formula & symmetry & theory & V/N [Å³ per atom] & measured \\
\hline
tetragonal germanium disulphide & I$\bar{4}$2d, #122 & PET-MAD-S 1.6 (machine-learned potential) & 24.3 & volume 22.88 Å³/atom (diffraction) \\
A15 Ta$_3$Au & - & OFR2 & 17.4 & volume 17.78 Å³/atom (diffraction) \\